{"compound": "BiSrO2Br", "space_group": "P21/m, #11", "method": "HSE12", "computed band gap [eV]": 4.96}
{"compound": "ZrHf2S4Se2", "system": "substitutional vanadium impurity at the Zr site in a sheet, 1/4 substitution", "method": "HSE06", "ionization potential [eV]": 6.66}
{"compound": "In5GaAs6", "space_group": "P3m1", "system": "neutral As vacancy (site 3 of 6), 36-atom cell, from the pure elements", "method": "PET-OMAD-S (machine-learned potential)", "formation energy [eV]": 2.15}
{"compound": "ZnCoTi2", "space_group": "P4/mmm, #123", "method": "PET-OMat-S (machine-learned potential)", "shear modulus (Hill average) [GPa]": 34.22, "Young's modulus (Hill average) [GPa]": 94.60, "elastic constant C11 [GPa]": 171.1, "elastic constant C12 [GPa]": 121.3, "elastic constant C13 [GPa]": 116.7, "elastic constant C33 [GPa]": 154.7}
{"compound": "Zr3Rh2PdAl3", "space_group": "P-62m", "method": "PBEsol", "volume [Å³ per atom]": 17.0}
{"compound": "Sc3RhNi2Sn3", "system": "(10-10) film, about 13 Å thick (on the ordered crystal's own axes), with Hf for the outermost Sc", "method": "PBEsol", "density of states within about 0.2 eV of the Fermi level [states/eV per atom]": 0.638}
{"compound": "Cu3TlS2", "space_group": "C2/m, #12", "method": "r2SCAN", "lattice constant a [Å]": 14.43, "lattice constant b [Å]": 3.809, "lattice constant c [Å]": 8.404, "density [g/cm³]": 7.076, "mean distance to the nearest neighbour [Å]": 2.423, "β of the conventional cell [°]": 111.0, "experiment": "a = 14.63, b = 3.863, c = 8.298 Å (experimental cell quoted from ICSD 23290, on the paper's own axes)"}
{"compound": "Cd3MgSe3Te", "space_group": "P3m1, #156", "method": "r2SCAN", "computed band gap [eV]": 0.80}
{"compound": "(001)-oriented Ag3Au4La2 surface", "space_group": "Fmmm, #69", "system": "7.2-Å-thick slab", "method": "r2SCAN", "mean distance to the nearest neighbour [Å]": 2.913, "distance between the film's outermost nuclei [Å]": 4.876, "shortest distance between two atoms [Å]": 2.750}
{"compound": "C15 Rh2Sm", "method": "LDA+U", "remark": "doubtful: the cells may be in different spin or electronic states, so their differences needn't come from the stated change", "density of states within about 0.4 eV of the Fermi level [states/eV per atom]": 1.901, "spin polarisation near the Fermi level [%]": 64.12, "largest spin moment on one atom [μB]": 5.569}
{"compound": "K4Ag2SbBi", "space_group": "Amm2, #38", "method": "SevenNet-l3i5 (machine-learned potential)", "formation energy [eV per atom]": -0.40}
{"compound": "B4PAsSb2", "space_group": "R3m, #160", "method": "PBEsol", "mean electron effective mass [electron masses]": 0.32}
{"compound": "(101)-oriented Co2CsS2 surface", "space_group": "I4/mmm, #139", "system": "10.7-Å-thick slab", "method": "PBEsol", "work function [eV]": 3.56}
{"compound": "CoFe3Nb2", "space_group": "R-3m, #166", "system": "substitutional Au impurity at the Co site, 1/4 substitution", "method": "r2SCAN", "substitution energy [eV]": 0.86}
{"compound": "AuLaO3", "space_group": "P21/m, #11", "method": "PBEsol", "remark": "without LO-TO splitting", "highest zone-center phonon frequency [cm⁻¹]": 621}
{"compound": "In2MoSbO8", "space_group": "Cmmm, #65", "system": "neutral O vacancy (next to 1 In, 1 Mo and 1 Sb), 24 atoms/cell", "method": "r2SCAN", "remark": "not the ground state; doubtful", "net spin moment of the cell [μB]": 0.000, "largest spin moment on one atom [μB]": 0.574}
{"compound": "MnPd4", "space_group": "I4/m", "system": "(001) surface, 3.9 Å film", "method": "HSE06", "remark": "not the ground state", "computed band gap [eV]": 0.00}
{"compound": "Cs4HBr3", "space_group": "Cmmm, #65", "system": "neutral native H interstitial, 32-atom simulation cell, with respect to the elemental phases", "method": "r2SCAN", "formation energy [eV]": 0.75}
{"compound": "Ca3Cu6As3Sb2P", "space_group": "P31m", "method": "PBEsol", "formation energy [eV per atom]": -0.39}
{"compound": "(001)-oriented monoclinic GeO2 surface", "system": "7.0-Å-thick slab", "method": "HISS", "ionization potential [eV]": 9.66}
{"compound": "Ga2ZnIr3Mg3", "space_group": "P-62m, #189", "system": "substitutional Ag impurity at the Ir site, 1/9 substitution", "method": "r2SCAN", "density of states within about 0.4 eV of the Fermi level [states/eV per atom]": 0.286}
{"compound": "AuAg4In", "space_group": "C2/m", "system": "(100) surface, 4.3 Å film", "method": "HSE06", "computed band gap [eV]": 0.00}
{"compound": "Al2YInN4", "space_group": "P3m1, #156", "system": "substitutional Ti impurity at the Al site (site 1 of 2), biaxially strained by +3% in the ordered crystal's own (0001) plane, 1 out of 8", "method": "HSE06", "computed widest gap near the Fermi level [eV]": 2.181, "computed gap between filled and empty levels [eV]": 0.000}
{"compound": "(100)-oriented Tl2PdNaF6 surface", "space_group": "I4/mmm, #139", "system": "11.9-Å-thick slab", "method": "r2SCAN", "mean distance to the nearest neighbour [Å]": 2.190, "distance between the film's outermost nuclei [Å]": 11.39, "shortest distance between two atoms [Å]": 1.926}
{"compound": "(100)-oriented Al3CoRu2 surface", "space_group": "P4/nmm, #129", "system": "4.1-Å-thick slab", "method": "HSE06", "remark": "doubtful: it includes the strain energy of another functional's geometry", "surface energy [J/m²]": 2.25}
{"compound": "K2PdZnCdCl8", "space_group": "Cm", "method": "rev-vdW-DF2", "remark": "doubtful", "mean electron effective mass [electron masses]": 2.81}
{"compound": "AlGa7As8", "space_group": "Fmm2, #42", "system": "substitutional Ti impurity at the Ga site (site 1 of 3), 1/21 substitution", "method": "revM06", "computed widest gap near the Fermi level [eV]": 3.304, "computed gap between filled and empty levels [eV]": 3.304, "net spin moment of the cell [μB]": 1, "largest spin moment on one atom [μB]": 0.930}
{"compound": "Co4RhNb", "space_group": "F-43m, #216", "system": "neutral N interstitial, 24-atom simulation cell, with respect to the elemental phases", "method": "HSE06", "remark": "doubtful: it includes the strain energy of another functional's geometry", "formation energy [eV]": 0.16}
{"compound": "CuK2Rb3AsP", "space_group": "R3m, #160", "method": "GAM", "remark": "doubtful", "hole mass (harmonic mean over directions) [m_e]": 1.332}
{"compound": "(001)-oriented Ga2AuBa surface", "space_group": "Cmcm, #63", "system": "3.6-Å-thick slab", "method": "PBEsol", "work function [eV]": 3.63}
{"compound": "PdHf2Si2", "space_group": "C2/m, #12", "system": "substitutional As impurity at the Si site (next to 5 Hf, 3 Pd and 1 Si), 1/12 substitution", "method": "PBEsol", "density of states within about 0.4 eV of the Fermi level [states/eV per atom]": 0.426}
{"compound": "Sr2Au4InSn3", "space_group": "P-4m2", "method": "HSE12", "density of states within about 0.4 eV of the Fermi level [states/eV per atom]": 0.323}